Simulation summary

Calculations on t-zirconia (+2% axial strain in the [110] direction) with DFT-LDA (remark: doubtful) yield a hole mass (harmonic mean over directions) of 1.403 m_e.

With HSE06@PBE, we obtain for LuAlO3 in P63/mmc (-0.5% biaxial strain in the (10-10) plane) a calculated smallest direct gap of 5.865 eV.

With DFT-LDA, we obtain for ErZnPb in F-43m (+1.5% isotropic strain within the (001) plane) (remark: not the ground state) a magnetic moment of 0.74 μB per atom.

With r2SCAN+D4, we obtain for β-gallium selenide in P63/mmc (remark: without LO-TO splitting) a highest zone-center phonon of 310 cm⁻¹. Experimentally, GaSe (P63/mmc) has a highest zone-centre phonon of 306.4 cm⁻¹ (hexagonal layered (beta), single crystal, Raman scattering).

Calculations on MgZnPI in P3m1 (-0.8% isotropic strain within the (0001) plane) with PET-OMat-S (machine-learned potential) (remark: without LO-TO splitting) yield a highest zone-center phonon of 382 cm⁻¹.

With PET-OMat-S (machine-learned potential), we obtain for Fe6PdNi in P4/mmm (remark: doubtful: it relaxed to a cell whose proportions differ from the given one's by over 8%; without LO-TO splitting) a highest zone-center phonon of 285 cm⁻¹.

With r2SCAN meta-GGA, we obtain for Ba4InNbO8 in C2/m (at 3 GPa) (remark: doubtful) a hole mass (harmonic mean over directions) of 1.701 m_e.

With RPBE+D3, we obtain for In2Ga2Se3Te in P3m1 an electron effective mass of 0.08 electron masses.

With DFT-LDA, we obtain for Si2GeO6 in C222 an electron effective mass of 0.54 electron masses.

With GFN1-xTB (tight binding), we obtain for beta-tin germanium in I41/amd a lowest optical phonon at the zone centre (negative if imaginary) of 67.67 cm⁻¹.

With GGA-PBE, we obtain for a free-standing 2D crystal of GeBiSbTe4 (uniaxially strained by +3% along a shortest lattice vector, transverse dimensions unchanged) a mean distance to the nearest neighbour of 3.025 Å, a height between the outermost atoms of 10.81 Å, a shortest distance from Bi to its first shell of neighbours of 3.062 Å and a longest distance from Bi to its first shell of neighbours of 3.298 Å.

Calculations on Pt2InAs in Pmn21 with GGA-PBE (remark: doubtful: it includes the strain energy of another functional's geometry) yield a formation energy of -0.36 eV per atom.

With GGA-PBEsol, we obtain for ZrTaAlC in P-3m1 a density of 8.340 g/cm³, a mean distance to the nearest neighbour of 2.382 Å, a lattice constant a of 3.180 Å, a lattice constant c of 14.15 Å and a mean distance from the Zr site to its 3 nearest neighbours of 2.246 Å.

Calculations on GaAlSbBi in P3m1 (+1.5% isotropic strain within the (0001) plane) with GGA-PBE yield a volume of 32.4 Å³ per atom.

Calculations on L12 ScPd3 in Pm-3m with GGA-PBEsol yield a volume of 15.3 Å³ per atom. Measurements on it find a volume of 15.50 Å³/atom (diffraction).

Calculations on 10H-silicon carbide in P3m1 (+3.6% [1-100] uniaxial strain, lateral dimensions fixed) with r2SCAN meta-GGA yield a calculated smallest direct gap of 3.432 eV. Experimentally, unstrained SiC (3C, F-43m) has a smallest direct gap of 6.0 eV (298 K).